First-principles data

tetragonal MgLi2Br4 (I4/mmm)
functional: r²SCAN+rVV10
volume: 22.9 Å³ per atom

tetragonal AlZn2Nb (P4/mmm)
functional: r2SCAN
volume: 15.0 Å³ per atom

Chevrel-phase Mo6PrSe8
functional: r2SCAN
volume: 21.1 Å³ per atom

monoclinic Mo7CrAgRb7Sb8O48 (Cm)
functional: r2SCAN
volume: 15.2 Å³ per atom

monoclinic ordered Ta5Te2.5Se6.5 (Cm)
functional: r²SCAN+rVV10
volume: 22.1 Å³ per atom

cubic Pt (Im-3m)
functional: r2SCAN
volume: 15.5 Å³ per atom
measured: Pt (Fm-3m): volume 15.08 Å³/atom (diffraction)

tetragonal Th2N2Te (I4/mmm)
functional: HSE06
volume: 21.9 Å³ per atom
measured: volume 21.81 Å³/atom (diffraction)

triclinic Ta4NiMg3Bi2La2Sr4O24 (P-1)
functional: r2SCAN
volume: 12.7 Å³ per atom

RbBa4O4 (I4/mmm)
functional: r2SCAN
volume: 26.1 Å³ per atom

monoclinic MgAg2P2S6 (C2/c)
functional: r²SCAN+rVV10
volume: 20.8 Å³ per atom

Ca2As2O7 (P21/c)
functional: r2SCAN
volume: 13.5 Å³ per atom

hexagonal CuBa4AsS3 (P63/mmc)
functional: r2SCAN
volume: 30.4 Å³ per atom